DFT results

According to HSE06 hybrid DFT, ordered Al0.5Ga0.5Te [P4/nmm] (4:4 superlattice) has a calculated band gap of 0.0 eV.
At the TASK level, ordered YNiCuZn0.5Cd0.5 [Pm] (1:1 superlattice) shows a calculated band gap of 0.0 eV.
In the lab, KTaO3 (Pm-3m) shows a band gap of 3.5 eV (n-type). According to HSE06 hybrid DFT, KTaO3 [Pm-3m] has a calculated band gap of 3.6 eV.
According to HSE06 hybrid DFT, B2 NdCd has a calculated band gap of 0.0 eV.
At the WC level, TiPtSi [Pnma] shows a calculated band gap of 0.0 eV.
According to WC, CaCuBi [F-43m] has a calculated band gap of 0.0 eV.
At the DD-r2SCANH level, As2 La1 O2 Y1 Zn2 [P4mm] (1:1 superlattice) shows a calculated band gap of 1.7 eV.
According to PBEsol+DMFT, Br3 Cs2 I3 Mo1 [P3m1] (1:1 superlattice) has a calculated band gap of 0.0 eV.
According to PBEsol+SOC, Ni2 Pd1 [P-3m1] has a calculated band gap of 0.0 eV.
According to optB86b-vdW, SrLiP [P-6m2] has a calculated band gap of 0.8 eV.
At the DFT (PBEsol) level, ordered ZnSe0.5S0.5 [P-4m2] (3:3 superlattice) shows a calculated band gap of 1.5 eV.
According to PBEsol+DMFT, CoPdMnNi [R-3m] (2 + 2 superlattice) has a calculated band gap of 0.0 eV.
According to HSE06+D3, Al2 Br1 Cl1 S1 Se1 [Pm] (1:1 superlattice) has a calculated band gap of 3.6 eV.
At the WC level, Al1 Mo6 Pt1 [Pm-3] (1:1 superlattice) shows a calculated band gap of 0.0 eV.
At the r2SCAN meta-GGA level, Al1 Ga1 Mg1 Se4 [P2] (2:2 superlattice) shows a calculated band gap of 2.1 eV.
According to HSE06+D3(BJ), a sheet of Ta2CSeTe (two layers, parallel, Te over Ta) has a calculated band gap of 0.0 eV.
According to HSE06 hybrid DFT, YPtPdIn [P63mc] has a calculated band gap of 0.0 eV.
Measurements on Nb3 Rh1 (Pm-3n) find a band gap of 0 eV (a metal, no gap). At the r2SCAN meta-GGA level, Nb3 Rh1 [Pm-3n] shows a calculated band gap of 0.0 eV.
At the HSE06 hybrid DFT level, L10 VRh shows a calculated band gap of 0.0 eV.
At the BEEF-vdW level, Al2 Ta3 Zr3 [R32] shows a calculated band gap of 0.0 eV.
At the SOGGA11 level, Al1 Co1 Si1 [P4/nmm] shows a calculated band gap of 0.0 eV.
According to HSE06 hybrid DFT, ordered Ta0.5Nb1.5CoNi [Cm] (2:2 superlattice) has a calculated band gap of 0.0 eV.
According to DFT-LDA, F8 K2 La1 Lu1 [P4/mmm] (1:1 superlattice) has a calculated band gap of 6.2 eV.
At the DFT (PBEsol) level, Ge2 Ni2 Y1 [P4/nmm] shows a calculated band gap of 0.0 eV.